When CsCl-type LiHg (-0.75% uniaxial strain along [110]) is calculated with PET-OMat-S (machine-learned potential), the lowest zone-center optical phonon frequency (negative if imaginary) is 241.7 cm⁻¹. When Sc2YN3 [#71] is calculated with PBEsol, the arithmetic mean of the Voigt and Reuss shear moduli is 144.9 GPa, the Hill-averaged Young's modulus is 348.0 GPa, the Poisson's ratio (Hill) is 0.201, the longitudinal wave velocity of the polycrystalline aggregate is 8.811 km/s, the polycrystalline shear wave velocity is 5.389 km/s and the Debye temperature from elastic wave velocities is 768.4 K. When Nb3WNi4Si4 [#6] (-2.4% biaxial strain in the (001) plane) is calculated with PBEsol, the largest Nb–ligand distance in the first coordination shell is 3.490 Å and the lattice strain perpendicular to the (001) planes is 2.424 %. When wurtzite GaN is calculated with GFN1-xTB (tight binding), the arithmetic mean of the Voigt and Reuss shear moduli is 52.84 GPa, the Hill-averaged Young's modulus is 134.0 GPa, the elastic stiffness c11 is 174.4 GPa, the elastic stiffness c12 is 63.45 GPa, the elastic stiffness c13 is 48.27 GPa and the elastic stiffness c33 is 199.7 GPa. When it is measured, the shear modulus is 118 GPa, the Young's modulus is 295 GPa (nanoindentation), the C11 is 390 GPa (wurtzite, single crystal, bulk), the C12 is 145 GPa (298 K), the C13 is 103.7 GPa (wurtzite, 0 K, antenna-transmission acoustic resonance) and the C33 is 381 GPa (wurtzite, single crystal, GaN substrate). When Te2SeO9 [#164] (at 8 GPa) is calculated with PBE, the relative volume variation is -6.021 %. We ran PBEsol on Cr2Tl [#139] (+1.5% biaxial strain in the (001) plane) and found that its lattice strain perpendicular to the (001) planes is -2.120 %. When V3Re2B [#213] is calculated with PBE, the magnetic moment per atom is 0.0 Bohr magnetons per atom. We ran PBE+D3(BJ) on W4SSe7 [#8] (+3% uniaxial strain along [100]) and found that its elastic strain energy is 2.718 meV atom⁻¹ and its axial stress under uniaxial loading (tensile positive) is 1.414 GPa.